Calculated properties

Co (Im-3m) / r²SCAN+rVV10 / atomic volume: 10.9 Å³/atom [expt.: Co (Fm-3m): volume 11.13 Å³/atom (diffraction)]
Hf4C3N (Pm-3m) / PET-OMat-S (machine-learned potential) / atomic volume: 12.3 Å³/atom